How well do first-principles methods describe Cs2Sr(N3)4 (Cmcm)?

### Volume
| source | value | notes |
|---|---|---|
| DFT-r2SCAN | 18.16 Å³/atom | calculated |
| experiment | 18.13 Å³/atom | diffraction |